DFT results

Formula	Symmetry	Functional	Cell volume per atom [Å^3/atom]	experiment
NiAuSn2	#164	r2SCAN meta-GGA	19.5	-
Li4TiO4	Cmcm	r2SCAN+rVV10	9.8	-
Hf2MoO6	P-1	r2SCAN+U	11.2	-
GeAsSe	Pnna	r2SCAN+rVV10	25.7	volume = 24.94 Å³/atom (diffraction)
LiMnHfSe4	Imma	r2SCAN meta-GGA	23.2	-
TbNi(SO4)(OH)3	Pnma	r2SCAN+U	10.0	volume = 10.14 Å³/atom (223 K, diffraction)
LaAg2Sb2	#129	r2SCAN+rVV10	25.2	-
ordered Ni3Ge0.5Si0.5	#123	r2SCAN meta-GGA	10.7	-